1. In$_2$AsSb [No. 156]: PBE ρ 5.361 g cm⁻³, average nearest-neighbor distance 2.734 angstrom, lattice parameter a 4.525 angstrom, c lattice constant 7.448 angstrom, avg. NN distance at the As site (4 neighbors) 2.727 angstrom
2. titanium dioxide (TiO$_2$) [No. 137]: LDA ρ 4.734 g cm⁻³, average nearest-neighbor distance 1.885 angstrom, lattice parameter a 3.343 angstrom, c lattice constant 5.013 angstrom, avg. NN distance at the Ti site (4 neighbors) 1.885 angstrom; vs measured: TiO2 (rutile, P42/mnm): density 4.23 g/cm³
3. Sr$_2$ZrSnO$_6$ [No. 99]: PBEsol ρ 5.797 g cm⁻³, average nearest-neighbor distance 2.204 angstrom, lattice parameter a 4.111 angstrom, c lattice constant 8.155 angstrom, minimum distance from Sn to any other atom 2.012 angstrom
4. Ga$_2$AlSbAs$_2$ [No. 156]: PBE ρ 4.717 g cm⁻³, average nearest-neighbor distance 2.518 angstrom, lattice parameter a 4.170 angstrom, c lattice constant 10.24 angstrom, avg. NN distance at the Sb site (4 neighbors) 2.630 angstrom
5. TiTa$_2$MoCo$_8$ [No. 156]: PBEsol ρ 11.35 g cm⁻³, average nearest-neighbor distance 2.442 angstrom, lattice parameter a 4.666 angstrom, c lattice constant 7.586 angstrom, avg. NN distance at the Mo site (16 neighbors) 2.756 angstrom
6. TaRuO$_4$ [No. 31]: PBEsol ρ 8.596 g cm⁻³, average nearest-neighbor distance 1.927 angstrom, lattice parameter a 3.078 angstrom, lattice constant b 9.381 angstrom, c lattice constant 4.630 angstrom, avg. NN distance at the Ru site (6 neighbors) 2.013 angstrom
7. KBe2BO3F2 [R32], started as C2: PBEsol ρ 2.416 g cm⁻³, average nearest-neighbor distance 1.593 angstrom, lattice parameter a 4.424 angstrom, c lattice constant 18.72 angstrom, minimum distance from Be to any other atom 1.526 angstrom; vs measured: density 2.41 g/cm³ (single crystal), a = 4.427, c = 18.744 Å
8. TiNiCuLi [P4mm]: PBE ρ 5.401 g cm⁻³, average nearest-neighbor distance 2.545 angstrom, lattice parameter a 3.010 angstrom, c lattice constant 6.009 angstrom, avg. NN distance at the Li site (14 neighbors) 2.797 angstrom
9. antifluorite lithium oxide: PBE ρ 2.001 g cm⁻³, average nearest-neighbor distance 2.005 angstrom, lattice parameter a 4.629 angstrom, avg. NN distance at the O site (8 neighbors) 2.005 angstrom; vs measured: density 2.013 g/cm³ (CaF2 type), a = 4.61 Å (fluorite)
10. WPF [No. 187]: PBE+D3(BJ) ρ 8.794 g cm⁻³, average nearest-neighbor distance 2.413 angstrom, lattice parameter a 2.814 angstrom, c lattice constant 12.88 angstrom, avg. NN distance at the F site (3 neighbors) 2.304 angstrom
11. Tl$_2$NCl [No. 31]: rev-vdW-DF2 ρ 7.920 g cm⁻³, average nearest-neighbor distance 2.558 angstrom, lattice parameter a 3.569 angstrom, lattice constant b 8.814 angstrom, c lattice constant 6.108 angstrom, mean radius of the first coordination shell around the thallium site 2.751 angstrom
12. GaAl2P3 [P3m1]: PBEsol ρ 2.946 g cm⁻³, average nearest-neighbor distance 2.363 angstrom, lattice parameter a 3.862 angstrom, c lattice constant 9.455 angstrom, avg. NN distance at the P site (4 neighbors) 2.364 angstrom
13. PbBeS$_2$ [No. 187]: rVV10 ρ 4.609 g cm⁻³, average nearest-neighbor distance 2.368 angstrom, lattice parameter a 3.618 angstrom, c lattice constant 17.82 angstrom, avg. NN distance at the Be site (3 neighbors) 2.089 angstrom
14. scandium aluminate (ScAlO$_3$) [No. 221]: PBEsol ρ 4.222 g cm⁻³, average nearest-neighbor distance 1.956 angstrom, lattice parameter a 3.613 angstrom, minimum distance from Al to any other atom 1.807 angstrom; vs measured: ScAlO3 (perovskite, Pnma): density 4.28 g/cm³
15. Cd$_2$MgZnTe$_4$ [No. 39]: PBE ρ 5.035 g cm⁻³, average nearest-neighbor distance 2.761 angstrom, lattice parameter a 9.166 angstrom, lattice constant b 9.140 angstrom, c lattice constant 12.99 angstrom
16. LaScB$_2$Te$_6$ [No. 148]: r2SCAN ρ 4.982 g cm⁻³, average nearest-neighbor distance 2.350 angstrom, lattice parameter a 7.068 angstrom, c lattice constant 22.44 angstrom, mean radius of the first coordination shell around the tellurium site 2.164 angstrom
17. SiSn [Cm]: r2SCAN ρ 4.513 g cm⁻³, average nearest-neighbor distance 2.534 angstrom, lattice parameter a 22.07 angstrom, lattice constant b 4.229 angstrom, c lattice constant 6.010 angstrom, lattice parameter β (conventional cell) 105.6 degrees
18. Ga$_2$AlAs$_3$ [No. 186]: PBE ρ 4.570 g cm⁻³, average nearest-neighbor distance 2.484 angstrom, lattice parameter a 4.051 angstrom, c lattice constant 20.01 angstrom, avg. NN distance at the As site (4 neighbors) 2.487 angstrom
19. GaBNP [Pm]: PBE ρ 4.267 g cm⁻³, average nearest-neighbor distance 1.781 angstrom, lattice parameter a 5.377 angstrom, lattice constant b 3.237 angstrom, c lattice constant 5.613 angstrom, lattice parameter β (conventional cell) 90.38 degrees
20. selenium (Se) [No. 12]: r2SCAN ρ 5.715 g cm⁻³, average nearest-neighbor distance 2.640 angstrom, lattice parameter a 6.956 angstrom, lattice constant b 3.819 angstrom, c lattice constant 5.188 angstrom, lattice parameter β (conventional cell) 92.67 degrees; vs measured: Se (metallic, P3121): density 4.79 g/cm³ (298 K)
21. CsAgO [No. 139]: PBE ρ 4.986 g cm⁻³, average nearest-neighbor distance 2.394 angstrom, lattice parameter a 10.42 angstrom, c lattice constant 6.306 angstrom, avg. NN distance at the Cs site (4 neighbors) 3.102 angstrom; vs measured: a = 10.243, c = 6.168 Å (diffraction); CsAgO (KAgO type, I-4): density 5.1 g/cm³ (directly measured density)
22. NiMn$_2$Se$_4$ [No. 227], +1.5% uniaxial strain along [001]: PBE (remark: doubtful) ρ 5.879 g cm⁻³, average nearest-neighbor distance 2.380 angstrom, shortest center-to-vertex distance in the Mn coordination polyhedron 2.518 angstrom, d$_{max}$ from Mn to its first coordination shell 2.537 angstrom, strain averaged over the two transverse directions -0.408 %
23. TiSiC$_2$ [No. 186]: PBE ρ 3.506 g cm⁻³, average nearest-neighbor distance 1.940 angstrom, lattice parameter a 3.193 angstrom, c lattice constant 10.72 angstrom, avg. NN distance at the Ti site (4 neighbors) 2.026 angstrom
24. CrMoO$_6$ [No. 99]: PBE ρ 3.428 g cm⁻³, average nearest-neighbor distance 1.717 angstrom, lattice parameter a 5.079 angstrom, avg. NN distance at the Cr site (5 neighbors) 1.753 angstrom
25. HfZr$_5$C$_3$N$_3$ [No. 8]: r2SCAN ρ 7.899 g cm⁻³, average nearest-neighbor distance 2.300 angstrom, lattice parameter a 14.28 angstrom, lattice constant b 3.281 angstrom, c lattice constant 6.574 angstrom, lattice parameter β (conventional cell) 103.3 degrees
26. CdZn$_3$S$_4$ [No. 6]: PBEsol ρ 4.407 g cm⁻³, average nearest-neighbor distance 2.341 angstrom, lattice parameter a 6.349 angstrom, lattice constant b 3.854 angstrom, c lattice constant 6.726 angstrom, lattice parameter β (conventional cell) 90.10 degrees
27. VWO$_5$ [No. 31]: PBE ρ 5.638 g cm⁻³, average nearest-neighbor distance 1.783 angstrom, lattice parameter a 3.803 angstrom, lattice constant b 4.007 angstrom, c lattice constant 12.17 angstrom
28. InGa$_2$P$_3$ [No. 156]: PBE ρ 4.238 g cm⁻³, average nearest-neighbor distance 2.410 angstrom, lattice parameter a 3.998 angstrom, c lattice constant 9.829 angstrom, avg. NN distance at the P site (4 neighbors) 2.453 angstrom
29. Ge$_2$SnTiO$_6$ [No. 123]: PBEsol ρ 5.602 g cm⁻³, average nearest-neighbor distance 2.086 angstrom, lattice parameter a 3.933 angstrom, c lattice constant 7.814 angstrom, avg. NN distance at the Ge site (12 neighbors) 2.776 angstrom
30. InNa7O4 [C2/m]: PBE ρ 2.268 g cm⁻³, average nearest-neighbor distance 2.200 angstrom, lattice parameter a 7.748 angstrom, lattice constant b 8.099 angstrom, c lattice constant 7.930 angstrom, lattice parameter β (conventional cell) 90.99 degrees
31. zinc-blende tantalum carbide: r2SCAN ρ 11.46 g cm⁻³, average nearest-neighbor distance 2.086 angstrom, lattice parameter a 4.818 angstrom, avg. NN distance at the Ta site (4 neighbors) 2.086 angstrom; vs measured: TaC (NaCl type, Fm-3m): density 14.5 g/cm³ (X-ray density)
32. Sc$_3$AlN$_4$ [No. 187]: PBEsol ρ 3.637 g cm⁻³, average nearest-neighbor distance 2.092 angstrom, lattice parameter a 3.626 angstrom, c lattice constant 8.738 angstrom, avg. NN distance at the Sc site (4 neighbors) 2.112 angstrom